Computed values

When ZrSiO4 (zircon, tetragonal, I41/amd) is measured, the highest zone-centre phonon is 1008 cm⁻¹ (Raman spectroscopy).
Q: What does PET-MAD-S 1.6 (machine-learned potential) give for ZrSiO4 (Cmmm) (remark: without LO-TO splitting)?
A: The highest zone-center phonon frequency is 863 cm-1.